Simulation summary

Q: What does WC give for Hg3ZnTe4 (space group Amm2)?
A: The total energy with respect to the I-42m-ordered phase is 9.389 meV/atom.

Task: estimate the PBEsol result for Rb2BaZn2S4 (space group P-1) (P-1 order with 50% unlike pairs) (remark: doubtful).
Answer: direction-averaged hole mass m_h (harmonic mean) 0.766 m₀

Task: estimate the r2SCAN+rVV10 result for C8H7ClO2Ru (space group P-1) (at 4 GPa) (remark: doubtful).
Answer: direction-averaged hole mass m_h (harmonic mean) 3.456 m₀

Q: What does r2SCAN give for CoRh3Sb4S4 (space group R3)?
A: The direction-averaged hole mass m_h (harmonic mean) is 0.439 m₀.

Q: What does GFN1-xTB (tight binding) give for Cu7Cd (space group Fm-3m) (+0.75% uniaxial strain along [001])?
A: The volume per atom is 14.5 A^3/atom.

Q: What does HSE06+D3 give for In4Ga2Te3Se3 (space group P3m1) (+1.2% biaxial strain in the (0001) plane)?
A: The theoretical minimum direct band gap is 0.766 eV, the E(ε) − E(0) is 2.135 meV/atom and the mean biaxial stress (tension positive) is 0.864 GPa.

Q: What does LDA give for Ti4CrMoPt2 (space group P4/mmm)?
A: The electronic density of states near the Fermi level (within about 0.2 eV) is 0.719 states/eV per atom.

Task: estimate the PET-MAD-S 1.6 (machine-learned potential) result for Cs3H2F (space group Immm).
Answer: E_f -1.11 eV/atom

Q: What does PBEsol give for RuAg6Pd2 (space group Immm)?
A: The spin polarization around the Fermi energy is -55.25 %.

When C20H16Br2 (P-1) at ambient pressure is measured, the volume is 10.60 Å³/atom (133 K, diffraction).
Task: estimate the r2SCAN+D3(BJ) result for C20H16Br2 (space group P-1) (at 6 GPa).
Answer: volume per atom 8.1 A^3/atom

Task: estimate the PBEsol result for CsYbSe2 (space group P6_3/mmc).
Answer: effective mass of electrons 0.43 m₀

Task: estimate the PBEsol result for TiMoCN (space group R3m).
Answer: electronic density of states near the Fermi level (within about 0.2 eV) 0.388 states/eV per atom and Fermi velocity averaged over the Fermi surface 5.311 10⁵ m/s